Simulation summary

(100) GaSrN surface (P4/nmm, no. 129), 7.5-Å-thick slab by HSEsol -> theoretical band gap 0.0 eV
MnNi6Zn (P4/mmm) by HLE17 -> electronic density of states near the Fermi level (within about 0.4 eV) 0.745 states/eV per atom, spin polarisation near the Fermi level -57.52 %, maximum spin magnetic moment on a single atom 3.937 μB
Mg2Pd5Au5 (C2/m) by HSE12s -> electronic density of states near the Fermi level (within about 0.4 eV) 0.245 states/eV per atom
Sr5Bi2O2 (P4/mmm), Lu substituting for Sr (12-fold site), 1 in 20 by r²SCAN -> unit-cell parameter a 5.074 Å, lattice constant c 10.04 Å, doped-site bond distance d_avg, averaged over the 2 nearest neighbours 2.163 Å, atomic volume change ΔΩ/Ω_0 -0.853 %
(010) Ni5Co surface (Cmmm, no. 65), 10.4-Å-thick slab by HSEsol (remark: doubtful: the run may have ended in a false, metastable or unconverged electronic or spin state) -> total magnetic moment per atom 1.0 Bohr magnetons per atom
(010) Ba2SeTe surface (Pmmn, no. 59), 6.8-Å-thick slab by PBEsol -> valence band maximum below the vacuum level 4.2 eV
(001) Ti2Hf2N3 surface (C2/m, no. 12), 10.1-Å-thick slab by HSE06 -> workfunction 3.4 eV
(11-20) Cd3S2Te surface (P3m1, no. 156), 6.4-Å-thick slab by HSE06 -> theoretical minimum direct energy gap 2.409 eV
Ca3Al3Si2TaO14 (P321, no. 150) by HSE06 -> theoretical largest gap near E_F 6.458 eV, theoretical E_gap (HOMO-LUMO) 6.458 eV
Pt5Pd2Zn (I4/mmm) by HSE06 -> electronic density of states near the Fermi level (within about 0.4 eV) 0.658 states/eV per atom
Nb2C (P-3m1), Ru substituting for Nb, 1 in 18 by r²SCAN -> substitution energy 1.3 eV
Hf4C3O (Cmmm, no. 65), substitutional silicon impurity at the carbon site (Si_C) (site 1 of 2), 1 out of 12 by PBEsol -> electronic density of states near the Fermi level (within about 0.4 eV) 0.238 states/eV per atom
Ba4PtPdBr2 (P2/m), neutral Pd vacancy, 32-atom cell by PBEsol -> electronic density of states near the Fermi level (within about 0.4 eV) 0.557 states/eV per atom
MnGe2Cl6 (C2/m, no. 12), neutral hydrogen at an interstitial site (H_i), calculated in a cell of 27 atoms by rev-vdW-DF2 -> maximum host-atom displacement Δr_max 0.657 Å
(110) Cu4MnSc5 surface (P4/mmm, no. 123), 6.7-Å-thick slab by r2SCAN+rVV10 -> γ_surf 1.5 J/m^2
GaAuZr4N2 (P-6m2, no. 187) by r²SCAN -> unit-cell parameter a 3.287 Å, lattice constant c 13.95 Å, ρ 8.390 g/cc, average nearest-neighbour interatomic distance 2.437 Å, minimum nearest-neighbour distance 2.268 Å
ZrSe2 (P-6m2), sheet, 3 layers by HSE06+D3 (remark: doubtful) -> valence band maximum below the vacuum level 6.0 eV [observed: ZrSe2 (P-3m1): ionisation energy = 6.12 eV (single crystal, (001) face, photoemission)]
Ge2Te3, two-dimensional crystal by HSE06 (remark: doubtful) -> workfunction 5.3 eV
RhZrMg2 (P4mm, no. 99), neutral magnesium-site vacancy (V_Mg) (13-fold site), calculated in a cell of 32 atoms by r²SCAN -> electronic density of states near the Fermi level (within about 0.4 eV) 0.646 states/eV per atom
GeSe, Al substituting for Ge in a sheet, 3.7% Al by PBEsol (remark: doubtful) -> valence band maximum below the vacuum level 4.7 eV
Mg3Ge2 (P4_32_12, no. 96), substitutional silicon impurity at the germanium site (Si_Ge), 1 out of 16 by PBEsol -> unit-cell parameter a 5.317 Å, lattice constant c 13.83 Å, doped-site bond distance d_avg, averaged over the 10 nearest neighbours 2.894 Å, atomic volume change ΔΩ/Ω_0 -0.314 %
CaZn2GaSi (I-4m2) by PBEsol -> electronic density of states near the Fermi level (within about 0.4 eV) 0.248 states/eV per atom
Ca4Te3Se (Pm-3m, no. 221), neutral tellurium-site vacancy (V_Te), calculated in a cell of 32 atoms by HSE06 -> mean radial displacement of the defect's first coordination shell (positive outward) -0.087 Å, maximum host-atom displacement Δr_max 0.088 Å
W6Mo (Fmmm), (100) surface, 7.9 Å film by r²SCAN -> average nearest-neighbour interatomic distance 2.558 Å, slab thickness between the outermost nuclei 6.139 Å, minimum nearest-neighbour distance 2.483 Å
NiMo2Ti3 (P4/mmm, no. 123), neutral titanium-site vacancy (V_Ti) (8-fold site), calculated in a cell of 24 atoms by r2SCAN+rVV10 -> electronic density of states near the Fermi level (within about 0.4 eV) 1.061 states/eV per atom
Tl5Br4I (C2/m), (110) surface, 8.9 Å film by r²SCAN -> valence band maximum below the vacuum level 5.6 eV
Sc4P3Te (P6_3/mmc, no. 194) by PET-OMat-S (machine-learned potential) -> elastic stiffness coefficient c44 67.63 GPa, VRH Poisson's ratio 0.234
RhIr3Mo8Nb4 (Cm, no. 8) by r2SCAN+SOC (remark: doubtful: it includes the strain energy of another functional's geometry) -> E_form -0.2 eV atom⁻¹
CaYIr4 (F-43m), neutral B interstitial, 24-atom cell by LDA -> electronic density of states near the Fermi level (within about 0.4 eV) 0.710 states/eV per atom
3R β-CuCNS (R3m, no. 160), substitutional tellurium impurity at the nitrogen site (Te_N), 1 out of 13 by vdW-DF2 (remark: doubtful: it includes the strain energy of another functional's geometry) -> substitution energy 3.8 eV
germanium nitride (Ge3N4) (I-43d, no. 220) by PET-MAD-S 1.6 (machine-learned potential) -> E_form -0.1 eV atom⁻¹ [observed: Ge3N4 (phase not stated): formation enthalpy = -15.7 kcal/mol, or -0.0973 eV/atom (298 K)]
YHBrI (P-3m1, no. 164), two-dimensional crystal, 2L by HISS+SOC -> theoretical minimum direct energy gap 4.461 eV, hole effective mass (harmonic mean over directions) 0.797 m₀